Simulation summary

At the DFT-LDA level, TiHfCN (R3m) shows a density of states within about 0.2 eV of the Fermi level of 0.311 states/eV per atom and a mean Fermi velocity of 6.464 10⁵ m/s. According to PBE0@PBE, a sheet of AlN has an ionization energy of 6.61 eV. According to PET-OMat-S (machine-learned potential), Fe2PtCo (I4/mmm) has a bulk modulus of 150 GPa. According to GGA-PBEsol, Y2InSn5 (I4/mmm) (remark: doubtful: it includes the strain energy of another functional's geometry) has a formation energy of -0.51 eV/atom. At the GGA-PBE level, YAlN2 (Pmmn) (remark: doubtful) shows a mean electron effective mass of 0.34 m_e. At the GGA-PBEsol level, ordered Ga0.5Sc0.5N (P3m1) shows a density of 4.633 g/cm³, a mean distance to the nearest neighbour of 1.984 Å, a lattice constant a of 3.359 Å, a lattice constant c of 5.235 Å and a shortest distance from Ga to another atom of 1.943 Å. At the GGA-PBE level, SiCO4 (P2) shows a mean electron effective mass of 0.58 m_e. At the WC level, InAlP2 (P-4m2) (-1% uniaxial strain along [001]) shows a calculated smallest direct gap of 1.643 eV. In the lab, In0.5Al0.5P (zincblende random alloy, F-43m) shows a smallest direct gap of 2.6 eV (film, low-temperature optical absorption). At the PET-OMat-S (machine-learned potential) level, Ni2Cu2CdGe (P-6m2) shows a shear modulus (Hill average) of 24.26 GPa, a Young's modulus (Hill average) of 68.57 GPa, an elastic constant C11 of 187.5 GPa, an elastic constant C12 of 142.7 GPa, an elastic constant C13 of 70.90 GPa and an elastic constant C33 of 243.9 GPa. According to PW91, Ru2RhNiAl4 (R-3m) has a volume of 13.2 Å³/atom. According to PBE+D3(BJ), PtSSe (C2/m) (biaxially strained by -1.6% in the (001) plane) has a volume of 17.9 Å³/atom. At the GGA-PBE level, L21 AuCuZn2 (uniaxial strain ∥ [111]: -1%) shows a density of states within about 0.2 eV of the Fermi level of 0.244 states/eV per atom and a mean Fermi velocity of 13.65 10⁵ m/s.